Within PBEsol, Cd3 Se3 Te1 Zn1 (R3m, No. 160) is found to have a V/N of 27.7 A^3/atom.
Hf1 N1 (P6_3/mmc, No. 194) was studied in PBEsol, where its V/N equals 11.3 A^3/atom. In the lab, Hf1 N1 (Fm-3m) shows a volume of 11.53 Å³/atom (diffraction).